DFT results

PET-OMat-S (machine-learned potential) predicts that CuGaS₂ (P3m1) has a volume of 19.4 Å³/atom. When CuGaS2 (I-42d) is measured, the volume is 18.72 Å³/atom (diffraction).
rev-vdW-DF2 gives PbGeSSe (Pmn2₁) a formation energy of -0.44 eV/atom.
DFT (PBE) gives double perovskite Ba₂LiOsO₆ ((111) biaxial strain, ε_∥ = +1.5%, ε_⊥ = 0) a density of states within about 0.2 eV of the Fermi level of 0.494 states/eV per atom, a spin polarisation near the Fermi level of 41.04 %, a largest spin moment on one atom of 0.380 μB, an energy relative to the unstrained cell of 3.318 meV/atom and a mean in-plane stress, positive in tension of 2.835 GPa.
r2SCAN meta-GGA gives TaNb₄N₅ (Cm) (biaxially strained by +3% in the (001) plane) a volume of 11.3 Å³/atom.
DFT-LDA gives LiInO₂ (I4₁/amd) (under uniaxial strain of -2% in the [001] direction) a volume of 10.4 Å³/atom.
PBE+D3(BJ) predicts that Mo2S3Se (P3m1) (-3% uniaxial strain along [0001], other dimensions held) has a calculated band gap of 0.52 eV. As measured, Mo2S3Se (alloy, P63/mmc) has an optical gap of 1.79 eV (1 layer, photoluminescence).
PBE0@PBE gives Pb2ZrSnSe6 (Cm) (+0.75% shear strain between [100] and [010]) a calculated smallest direct gap of 2.271 eV.
DFT (PBE) predicts that HgZnTe₂ (P3m1) (P3m1-type order, 33% pairs of dissimilar atoms) has a lattice constant a of 4.537 Å, a lattice constant c of 22.31 Å, a density of 6.529 g/cm³ and a mean distance to the nearest neighbour of 2.742 Å.